First-principles data

hexagonal lanthanum bromide in P63/m (+2.4% biaxial strain parallel to (0001)) was studied in vdW-DF2, where its strain energy equals 2.891 meV atom⁻¹ and its average in-plane stress (σxx + σyy)/2 (tensile > 0) equals 0.538 GPa.
Hf2Ti2CN3 in R3m was studied in PET-OMAD-S (machine-learned potential), where its formation enthalpy equals -1.7 eV atom⁻¹.
Within DFT (PBEsol), HfSi2O6 in C2 is found to have a directionally averaged hole effective mass (harmonic mean) of 3.711 mₑ.
Within DFT (PBE), Ag2PtGa in F-43m is found to have an atomic volume of 16 A^3/atom.
Within DFT (PBE), rorisite (CaFCl) (+3.6% biaxial strain parallel to (100)) is found to have a strain energy of 10.39 meV atom⁻¹ and an average in-plane stress (σxx + σyy)/2 (tensile > 0) of 2.475 GPa.
Within HSE06@PBE, an ultrathin sheet of GaTe (gallium telluride) (+2.4% in-plane biaxial strain) is found to have a calculated minimum direct band gap of 2.147 eV.
LaReSbBi in I4/mmm was studied in MACE-MPA-0 (machine-learned potential), where its atomic volume equals 27 A^3/atom.
Within DFT (PBEsol), TaNbO5 in Pm is found to have a calculated minimum direct band gap of 2.535 eV.
Cd4TeS3 in P-43m (uniaxially strained by +1.6% along [111]) was studied in DFT (PBE), where its calculated minimum direct band gap equals 0.708 eV.
KLiO2 in P63/mmc was studied in MACE-MPA-0+D3(BJ) (machine-learned potential), where its atomic volume equals 13 A^3/atom.
Ru4Pt2NiAl7 in P4mm (-1.2% uniaxial strain along [110]) was studied in DFT (PBEsol), where its near-Fermi-level density of states (DOS, window half-width ≈ 0.4 eV) equals 0.448 states/eV per atom, its strain energy equals 1.812 meV atom⁻¹ and its applied uniaxial stress (σ > 0 for tension) equals -3.638 GPa.
Within GW (G0W0 from PBE), GaAl3O6 in R-3 is found to have a calculated energy gap of 7.3 eV. In the lab, GaAl3O6 (alloy, R-3c) shows a band gap of 7.88 eV (film, XPS energy-loss onset).
Within SevenNet-l3i5+D3(BJ) (machine-learned potential), LiBiO2 in P4mm (remark: doubtful: the cell is unstable against strain in DFT) is found to have an elastic tensor component C11 of 116.8 GPa, an elastic tensor component C12 of 135.6 GPa, an elastic tensor component C13 of 8.51 GPa, an elastic tensor component C33 of 56.23 GPa and an elastic tensor component C44 of 4.74 GPa.
Hf2TiSiO8 in I-4m2 (uniaxially strained by +2.4% along [110]) was studied in GLLB-SC, where its calculated energy gap equals 6.4 eV.
PbSn2C3 in P3m1 (-3% uniaxial strain along [0001], other dimensions held) was studied in HSE06@PBE, where its calculated minimum direct band gap equals 0.818 eV.
Within DFT (PBE), MnFe2 in Fmmm (-1.5% biaxial strain in the (001) plane) is found to have a magnetization M of 1.7 μB per atom.